Experiment gives LaTe3 (Cmcm) a work function of 4.7 eV (film, 20 nm, (010) face, Kelvin probe force microscopy immediately after exfoliation).
Q: What does r²SCAN give for a (010) slab of LaTe3 (Cmcm)?
A: The work function is 5.22 eV.

Q: What does Boltzmann equation in PET-MAD, on a structure that the potential relaxed and DFT didn't give for ScGaO3 (P6_3cm) (temperature: 300)?
A: The mean lattice thermal conductivity at 300 K by the Boltzmann equation in a learned potential is 11.85 W/(m K), the lattice thermal conductivity in its best direction at 300 K by the Boltzmann equation in a learned potential is 13.18 W/(m K), the lattice thermal conductivity in its worst direction at 300 K by the Boltzmann equation in a learned potential is 11.18 W/(m K), the ratio of the best direction's lattice thermal conductivity to the worst's at 300 K by the Boltzmann equation in a learned potential is 1.18, the mean lattice thermal conductivity with one isotope of each element at 300 K by the Boltzmann equation in a learned potential is 12.13 W/(m K) and the mean width of the phonons, as a share of their frequency, at 300 K by the Boltzmann equation in a learned potential is 1.80 %.

Task: estimate the r²SCAN result for Li2TiMoO6 (R3).
Answer: bulk modulus 112 GPa

Task: estimate the r2SCAN+rVV10 result for a (001) slab of Sr2Sn (Pnma).
Answer: surface energy 0.67 J/m2

Task: estimate the r2SCAN+rVV10 result for KCuS (Cmcm).
Answer: bulk modulus 23 GPa

Task: estimate the HSE06 result for BeAs (I4/mmm).
Answer: calculated band gap 0.00 eV

Q: What does r²SCAN give for Fe8OsAl6Si9 (P-1)?
A: The energy of formation is -0.26 eV/atom.

Q: What does r²SCAN give for CaBeAsP (P2_1/m)?
A: The density is 3.48 g/cm³, the energy above competing phases is 60 meV/atom and the cohesive energy is 3.84 eV/atom.